MgScCu2 (Fm-3m, cubic) | PBEsol | average volume per atom 15.7 A^3/atom
Na3InP2 (Ibam, orthorhombic), (001)-plane biaxial strain: -2% | PBEsol | lowest Γ-point phonon frequency excluding acoustic modes (imaginary reported as negative) 10.02 cm⁻¹
CoMnCr4Se8 (F-43m, cubic) | HSE06 (remark: not the ground state) | ΔHf -0.91 eV atom⁻¹
BiGaSe3 (R3m, rhombohedral) | PET-OMAD-S+D3(BJ) (machine-learned potential) | average volume per atom 22.9 A^3/atom
Mg3ZnO4 (Pm-3m, cubic), P = 15 GPa | r2SCAN | computed direct gap Eg,dir 5.012 eV
Pd6Ag3AuSn2 (Cm, monoclinic) | MACE-MPA-0 (machine-learned potential) | Hill-averaged shear modulus GH 36.25 GPa | aggregate Young's modulus Y (VRH) 98.65 GPa | highest Γ-point phonon frequency of the simulation cell 172.7 cm⁻¹ | mixing enthalpy with respect to Cmmm Pd3Ag2Sn and Cmmm Pd3Au2Sn -4.125 meV/atom | Hill-averaged Poisson ratio 0.361 | isotropic aggregate VP 3.829 km s⁻¹
Ba4Ga4AlSi3 (I-42m, tetragonal) | r2SCAN | average volume per atom 27.8 A^3/atom
Hf4Pd (I4/mmm, tetragonal), using the Ti4Pd cell parameters | revTPSS | DOS within ~0.2 eV of EF 0.773 states/eV per atom
SrSnF6 (Fm-3m, cubic) | HSE06+BSE | Eb (lowest direct exciton) 3.301 eV | photon energy of the first optically allowed exciton resonance 5.534 eV | refractive index at λ = 589 nm from the Bethe–Salpeter equation 1.422
CaAl2B2O7 (R32) | PBEsol | computed VBM–CBM gap 4.78 eV
Ba2V3O9 (P2_1, monoclinic), under uniaxial strain of +0.75% in the [001] direction | PBEsol | lowest Γ-point phonon frequency excluding acoustic modes (imaginary reported as negative) 50.71 cm⁻¹
LuYO3 (P2_1/m, monoclinic) | r²SCAN+D3(BJ) (remark: without LO-TO splitting) | highest-frequency Γ mode without LO–TO splitting 648 cm⁻¹
orthorhombic ZnGeN2 | MACE-MPA-0 (machine-learned potential) | average volume per atom 11.8 A^3/atom; vs lab value: volume 11.40 Å³/atom (diffraction)
Y3PtAl3Sn2 (P-62m, hexagonal), using the Y3CoAl3Sn2 cell parameters | PBEsol | phonon-limited in-plane resistivity ρab at 300 K 48.32 uOhm cm | ρc (phonon-limited, 300 K) 73.29 uOhm cm | λep 0.763 | electron mean free path at 300 K 4.975 nm
InAu2AsS4 (P1, triclinic), using the InAu2AsSe4 cell parameters | r2SCAN | static k value 9.6
Na4SeS (P4/mmm, tetragonal), superlattice, 1/1 stacking | PET-MAD-S 1.6+D3(BJ) (machine-learned potential) | ΔHf -1.32 eV atom⁻¹